Simulation summary

[r2SCAN+D4] Br2I2InLi (space group P2/m): theoretical bandgap = 1.81 eV
[SevenNet-l3i5 (machine-learned potential)] Cu2NiPdSn4 (space group P-3m1): C44 = 36.26 GPa, Hill-averaged Poisson ratio = 0.414
[r²SCAN] GeN8Si5 (space group I-4), (110)-plane biaxial strain: +1%: unit-cell parameter c = 6.599 Å, theoretical density = 3.869 g cm⁻³, mean nearest-neighbour distance = 1.752 Å, minimum first-shell distance around Si = 1.730 Å, distance from silicon to the furthest atom in its first coordination sphere = 1.771 Å, strain perpendicular to the (110) plane = -0.549 %
[GGA-PBEsol] Ge2O6SnZr (space group R3m), (10-10)-plane biaxial strain: +2%: unit-cell parameter c = 14.89 Å, theoretical density = 5.286 g cm⁻³, mean nearest-neighbour distance = 2.003 Å, minimum first-shell distance around O = 1.994 Å, distance from oxygen to the furthest atom in its first coordination sphere = 2.221 Å, strain perpendicular to the (10-10) plane = -1.736 %
[PET-OMAD-S (machine-learned potential)] O5SbTa (space group Cmmm): K0 = 131 GPa
[GGA-PBE] Ge7Sn (space group R3), +3.6% biaxial (0001) strain at constant perpendicular cell length: mean nearest-neighbour distance = 2.566 Å, minimum first-shell distance around Ge = 2.512 Å, distance from germanium to the furthest atom in its first coordination sphere = 2.790 Å
[r²SCAN] beta-MgCl2 (space group P-3m1), +1.5% biaxial strain in the (0001) plane, other dimensions held: conduction-band effective mass = 0.38 mₑ
[GGA-PBE] rutile vanadium dioxide: atomic volume = 10.0 Å^3/atom [measured: volume = 9.77 Å³/atom (diffraction)]
[GGA-PBEsol] CdZnS2 (space group P63mc), +2% biaxial strain in the (10-10) plane: atomic volume = 22.4 Å^3/atom
[MACE-MPA-0 (machine-learned potential)] Ge7Si (space group Pmm2), (001)-plane biaxial strain: +1%: atomic volume = 23.4 Å^3/atom
[GGA-PBEsol] MoSi8W3 (space group C2/m), under uniaxial strain of +1.5% in the [010] direction, other dimensions fixed: average DOS within approximately ±0.4 eV of the Fermi level = 0.127 states/eV per atom, strain energy = 3.927 meV per atom, uniaxial stress σ (positive in tension) = 6.317 GPa
[MS2] Ga2AlP3 (space group Cm) (remark: doubtful: it includes the strain energy of another functional's geometry): energy relative to the Imm2 ordering = -0.246 meV per atom
[r²SCAN] Pt3ZnO6 (space group Cmmm), +1.5% uniaxial strain along [100]: a = 7.233 Å, lattice parameter b = 9.908 Å, unit-cell parameter c = 3.173 Å, theoretical density = 10.90 g cm⁻³, mean nearest-neighbour distance = 2.022 Å, minimum first-shell distance around O = 1.975 Å
[GGA-PBEsol] Al2Cr (space group P6/mmm): average DOS within approximately ±0.2 eV of the Fermi level = 0.723 states/eV per atom, average vF = 2.539 10⁵ m/s, Drude ħω_p (rms average over x, y and z) = 3.631 eV, in-plane Drude plasma frequency = 3.890 eV, c-axis Drude plasma frequency = 3.049 eV, ρ0λ averaged over transport directions = 11.26 10⁻¹⁶ Ω m²
[HSE] MoS2, sheet: valence band maximum below the vacuum level = 6.42 eV
[PW91] CoMoNb (space group Ima2): theoretical bandgap = 0.00 eV